First-principles data

Crystal & Space group & System & experiment & Theory & Result \\
\hline
B₂NP & Cm, monoclinic & - & - & GFN1-xTB (tight binding) & Hill-averaged shear modulus GH 90.37 GPa; E_Hill 233.7 GPa; isotropic Poisson ratio (VRH) 0.293; aggregate compressional wave velocity VP 10.47 km s⁻¹; shear sound speed (polycrystalline) 5.668 km s⁻¹; elastic-constant Debye temperature TD 879.1 K \\
face-centered cubic lithium metal & - & - & Li (Im-3m): shear modulus 4 GPa (298 K, Hill average of elastic constants measured by nanoindentation); Li (phase not stated): Young's modulus 11.5 GPa (83 K, low reliability) & PET-OMAD-S (machine-learned potential) & Hill-averaged shear modulus GH 6.42 GPa; E_Hill 16.61 GPa; elastic stiffness c11 17.17 GPa; elastic stiffness c12 11.54 GPa; elastic stiffness c44 11.03 GPa; maximum phonon frequency at Γ (simulation cell) 341.9 1/cm \\
SiGe & P-6m2, hexagonal & under biaxial strain of +1.2% in the (0001) plane & - & GGA-PBEsol & Hill-averaged shear modulus GH 54.86 GPa; E_Hill 132.1 GPa; elastic stiffness c11 155.5 GPa; elastic stiffness c12 37.86 GPa; elastic stiffness c13 25.16 GPa \\
Zn₂SeS & P-4m2, tetragonal & - & - & PET-OMAD-S (machine-learned potential) & Hill-averaged shear modulus GH 30.75 GPa; E_Hill 80.37 GPa; maximum phonon frequency at Γ (simulation cell) 299.3 1/cm; mixing energy relative to ZnSe and ZnS in the F-43m structure 8.936 meV/atom; isotropic Poisson ratio (VRH) 0.307; aggregate compressional wave velocity VP 4.775 km s⁻¹ \\
Rb₄BrF₃ & Pm-3m, cubic & - & - & PET-OMAD-S (machine-learned potential) & Hill-averaged shear modulus GH 11.37 GPa; E_Hill 29.24 GPa; maximum phonon frequency at Γ (simulation cell) 184.9 1/cm; isotropic Poisson ratio (VRH) 0.285; aggregate compressional wave velocity VP 3.299 km s⁻¹; shear sound speed (polycrystalline) 1.807 km s⁻¹ \\
cubic gallium antimonide & - & -1% uniaxial strain parallel to [001] & unstrained GaSb (F-43m): shear modulus 34 GPa (polycrystal, 298 K), Poisson's ratio 0.248 (isotropic average of measured elastic constants), longitudinal speed of sound 4.26 km/s (298 K), transverse speed of sound 2.52 km/s; unstrained GaSb (cubic, F-43m): Young's modulus 76 GPa (298 K) & GGA-PBEsol & Hill-averaged shear modulus GH 31.07 GPa; E_Hill 77.86 GPa; ΔE vs. the undeformed cell 0.517 meV/atom; isotropic Poisson ratio (VRH) 0.253; aggregate compressional wave velocity VP 4.096 km s⁻¹; shear sound speed (polycrystalline) 2.356 km s⁻¹ \\
Cr3W & Fm-3m & - & - & PET-OMAD-S (machine-learned potential) & Hill-averaged shear modulus GH 98.46 GPa; E_Hill 262.6 GPa; maximum phonon frequency at Γ (simulation cell) 292.0 1/cm; ΔE_mix vs. Im-3m Cr and Im-3m W 58.69 meV/atom; isotropic Poisson ratio (VRH) 0.333; aggregate compressional wave velocity VP 5.878 km s⁻¹ \\
cubic perovskite caesium calcium bromide & - & - & - & GGA-PBEsol & Hill-averaged shear modulus GH 11.92 GPa; E_Hill 30.36 GPa; elastic stiffness c11 50.13 GPa; elastic stiffness c12 8.47 GPa; elastic stiffness c44 8.06 GPa \\
zinc-blende boron phosphide & F-43m, cubic & under an applied pressure of 5 GPa & BP (F-43m) at ambient pressure: shear modulus 136 GPa, Young's modulus 362 GPa (polycrystal, nanoindentation), C44 160 GPa (293 K); BP (zincblende, F-43m) at ambient pressure: C11 315 GPa, C12 100 GPa (298 K, Brillouin scattering) & GGA-PBEsol & Hill-averaged shear modulus GH 169.5 GPa; E_Hill 390.9 GPa; elastic stiffness c11 368.7 GPa; elastic stiffness c12 97.50 GPa; elastic stiffness c44 196.8 GPa \\
zinc-blende AlAs & F-43m & +0.75% biaxial strain in the (110) plane & unstrained AlAs (F-43m): shear modulus 42.4 GPa, Young's modulus 116 GPa, Poisson's ratio 0.27 & GGA-PBEsol & Hill-averaged shear modulus GH 39.45 GPa; E_Hill 99.44 GPa; ΔE vs. the undeformed cell 1.155 meV/atom; avg. in-plane stress (+ = tension) 1.097 GPa; isotropic Poisson ratio (VRH) 0.260 \\
ScAs (scandium arsenide) & Fm-3m, cubic & same cell size and shape as ScS & - & PET-OMAD-S (machine-learned potential) & Hill-averaged shear modulus GH 66.51 GPa; E_Hill 174.9 GPa; elastic stiffness c11 385.6 GPa; elastic stiffness c12 43.90 GPa; elastic stiffness c44 30.99 GPa; isotropic Poisson ratio (VRH) 0.315 \\
In₄Sb₃N & P-43m, cubic & - & - & GGA-PBEsol & Hill-averaged shear modulus GH 8.50 GPa; E_Hill 24.22 GPa; maximum phonon frequency at Γ (simulation cell) 395.8 1/cm; mixing energy relative to InSb and InN in the F-43m structure 189.2 meV/atom; isotropic Poisson ratio (VRH) 0.425; hardness (Vickers, empirical estimate) 1.284 GPa \\